## PrSmTe3 (Pnma)
hybrid DFT (HSE06) results
remark: 4f levels left out
theoretical band gap: 0.49 eV

## Zr3GeO8 (I-42m), start: r²SCAN
GW (G0W0 from r²SCAN) results
theoretical band gap: 6.15 eV

## silicon disulfide (P21/c)
hybrid DFT (HSE06) results
theoretical band gap: 4.12 eV

## hexagonal antiperovskite Ba3BiN
hybrid DFT (HSE06) results
theoretical band gap: 1.41 eV

## Mg3Nb6O11 (P-3m1)
DD-RSH-CAM with spin-orbit coupling results
theoretical band gap: 1.47 eV

## potassium trimolybdate (C2/c)
DD-RSH-CAM with spin-orbit coupling results
theoretical band gap: 6.90 eV

## Na2ZnGe (Cmcm)
r²SCAN+rVV10 results
theoretical band gap: 0.00 eV

## Nb3Ni2Si (Fd-3m)
DFT (r2SCAN) results
theoretical band gap: 0.00 eV

## TiVSnC (P-3m1)
DFT (r2SCAN) results
theoretical band gap: 0.00 eV

## Na2NbF6 (P42/mnm)
hybrid DFT (HSE06) results
theoretical band gap: 2.43 eV

## ordered ZnSe0.25S0.75 (Pmn21)
HSEsol results
theoretical band gap: 3.09 eV

## BaPd5Ge3 (Cmcm)
DFT (r2SCAN) results
theoretical band gap: 0.00 eV

## LuCuO2 (R-3m)
r²SCANh results
theoretical band gap: 3.59 eV

## Magnéli phase tetravanadium heptoxide
r²SCANh results
theoretical band gap: 0.93 eV
measured: band gap = 0.15 eV

## rhombohedral yttrium oxyfluoride
DFT (r2SCAN) results
theoretical band gap: 5.50 eV
measured: band gap = 7.2 eV (powder)

## strontium cerate (Pnma)
hybrid DFT (HSE06) results
theoretical band gap: 4.29 eV